DFT results

Compound & Symmetry & Case & Functional & Remark & V/N [Å3/atom] & experiment \\
\hline
Si$_{2}$SrY & Amm2, no. 38 & - & DFT (LDA) & - & 23.1 & - \\
Ti2Fe & Cmcm & - & MACE-MPA-0 (machine-learned potential) & - & 14.0 & - \\
scheelite-type CaO$_{4}$W & - & - & DFT-PBEsol & - & 12.8 & volume = 13.03 Å³/atom (diffraction) \\
CdZn5STe3Se2 & Cm & - & rev-vdW-DF2 & - & 26.7 & - \\
AuCd$_{2}$GaO$_{4}$ & I-42m, no. 121 & - & DFT-HSE06 & - & 15.0 & - \\
α-nitrogen (N) & - & at 4.5 GPa & r²SCAN+D3(BJ) & - & 14.4 & - \\
CsTaF3 & Pm-3m & - & DFT-HSE06 & - & 16.5 & - \\
moganite (O$_{2}$Si) & - & - & HSE12s & - & 13.3 & volume = 12.67 Å³/atom (298 K, diffraction) \\
GeSi$_{2}$ & I4$_{1}$/amd, no. 141 & (001) biaxial strain, ε = +0.8% & PET-OMat-S (machine-learned potential) & - & 21.6 & - \\
wolframite-type MoNiO$_{4}$ & - & (010) biaxial strain, ε = -2% & DFT-r2SCAN & not the ground state & 10.3 & - \\
InGa2N2As & P3m1 & - & DFT-HSE06 & - & 16.2 & - \\
ordered InSi$_{0.5}$Ge$_{0.5}$O$_{3}$ & P31m, no. 157 & - & PBE0-1/3 & - & 13.9 & - \\